Computed values

At the r2SCAN+SOC level, Sc$_3$Si$_5$ (#157) shows an electronic density of states near the Fermi level (within about 0.4 eV) of 0.346 states/eV per atom.
At the r²SCAN level, Lu replacing Ca (LuCa) in CaSb$_2$Ti (#160) (1 in 7) shows an electronic density of states near the Fermi level (within about 0.4 eV) of 0.510 states/eV per atom.
At the r2SCAN+rVV10 level, Hf substituting for Zr in ZrIr2Pd (P4/mmm) (1 in 8) shows an electronic density of states near the Fermi level (within about 0.4 eV) of 0.646 states/eV per atom.
At the r2SCAN+rVV10 level, Cd replacing Al (CdAl) in Al$_4$CaMg (#216) (6.25% Cd) shows an electronic density of states near the Fermi level (within about 0.4 eV) of 0.480 states/eV per atom.
At the TM level, a neutral Hf vacancy defect (VHf) in Al$_4$HfNi$_2$Zn (#139) (32-atom cell) shows an electronic density of states near the Fermi level (within about 0.4 eV) of 0.399 states/eV per atom.
According to HSE06, Hf9InGa26 (I-4m2) has an electronic density of states near the Fermi level (within about 0.4 eV) of 0.218 states/eV per atom.
At the r²SCAN level, a neutral Ag vacancy defect (VAg) in Ag$_2$Au$_5$ (#2) (28-atom cell) shows an electronic density of states near the Fermi level (within about 0.4 eV) of 0.261 states/eV per atom.
At the r²SCAN level, Ni replacing Co (NiCo) (site 3 of 4) in CoPt (#160) (6.25% Ni) shows an electronic density of states near the Fermi level (within about 0.4 eV) of 0.960 states/eV per atom, a spin polarization around the Fermi energy of -50.87 % and a largest local magnetic moment (spin contribution) of 2.078 μB.
At the MVS level, Ag$_2$SrZn (#160) shows an electronic density of states near the Fermi level (within about 0.4 eV) of 0.440 states/eV per atom.
At the HSE06 level, Br replacing O (BrO) (site 1 of 2) in paramelaconite (Cu$_4$O$_3$) (1 in 12) shows an electronic density of states near the Fermi level (within about 0.4 eV) of 0.104 states/eV per atom, a spin polarization around the Fermi energy of -50.42 %, a total magnetization of the cell of 6.999 μB and a largest local magnetic moment (spin contribution) of 0.723 μB.
According to HSE06, HfTa2WSi2 (Fmm2) has an electronic density of states near the Fermi level (within about 0.4 eV) of 0.444 states/eV per atom.
According to r²SCAN, BaCu$_3$O$_4$ (#65) has an electronic density of states near the Fermi level (within about 0.4 eV) of 0.051 states/eV per atom, a spin polarization around the Fermi energy of 49.01 % and a largest local magnetic moment (spin contribution) of 0.567 μB.
According to N12, Ba replacing La (BaLa) in AlLaO$_6$Ru$_2$ (#31) (1 in 4) has an electronic density of states near the Fermi level (within about 0.4 eV) of 0.664 states/eV per atom.
According to HSE06, Mn substituting for Fe in Fe4PtPd (F-43m) (1 in 16) has an electronic density of states near the Fermi level (within about 0.4 eV) of 0.341 states/eV per atom, a spin polarization around the Fermi energy of -33.81 %, a total magnetization of the cell of 50.99 μB and a largest local magnetic moment (spin contribution) of 3.975 μB.
According to r²SCAN, ScZr3Zn8 (P3m1) has an electronic density of states near the Fermi level (within about 0.4 eV) of 0.873 states/eV per atom.
At the r²SCAN level, Cr$_4$Cu$_3$LaO$_{12}$ (#204) (remark: doubtful) shows an electronic density of states near the Fermi level (within about 0.4 eV) of 0.331 states/eV per atom, a spin polarization around the Fermi energy of 64.88 % and a largest local magnetic moment (spin contribution) of 2.020 μB. When it is measured, the ordered moment is 1.6 μB (for Cr, 5 K, neutron powder diffraction).